GeS2 (P42/nmc) / r²SCAN+D3(BJ) / unit-cell edge length a 3.472 angstrom / cell parameter along the c axis 11.00 angstrom / crystallographic density Dx 3.424 g/cm³ / mean nearest-neighbour (NN) spacing 2.233 angstrom / mean interatomic distance between sulfur and its 2 nearest neighbouring atoms 2.233 angstrom [lab value: a = 3.469, c = 10.975 Å (powder, Rietveld refinement); GeS2 (orthorhombic, Fdd2): density = 2.94 g/cm³ (287 K)]
In2Ga2AsPSb2 (P2), superlattice period 2 + 2 / GGA-PBEsol (remark: doubtful) / optical constant n at 589 nm 3.942 / imaginary refractive index (193 nm) 2.307
FeRuNi2Au4 (P4mm), superlattice period 2 + 2 / GGA-PBEsol / DOS within ~0.4 eV of EF 0.928 states/eV per atom / spin polarization near EF -25.29 % / largest local magnetic moment (spin contribution) 2.766 μB
LuBiO4 (C2/c) / GGA-PBEsol / bulk modulus B0 144 GPa
Hf2ZrTaW4Si4 (Amm2), superlattice period 1 + 1 / HSE06 hybrid DFT / ΔEf -0.41 eV atom⁻¹
ZrNbFe (P4/mmm), superlattice period 1 + 1 / GGA-PBEsol / ΔEf -0.06 eV atom⁻¹
Y3GaN (Pm-3m) / LDA (VWN) / DOS within ~0.4 eV of EF 0.372 states/eV per atom
ThPbS3 (P21/m) / r2SCAN meta-GGA / ΔEf -1.62 eV atom⁻¹
Cs3RbSn4Sb4 (Cm) / r²SCAN-L (remark: doubtful: it includes the strain energy of another functional's geometry) / ΔEf -0.43 eV atom⁻¹
VSe2H, freestanding sheet, parallel-stacked bilayer, Se on top of Se / HSE06+D3 / VBM depth below vacuum 6.07 eV
MnVFeSi (F-43m), superlattice period 1 + 1 / HSE03 (remark: not the ground state; doubtful) / theoretical band gap 0.00 eV
AuMnS2 (P2/c) / GGA-PBEsol / theoretical band gap 0.00 eV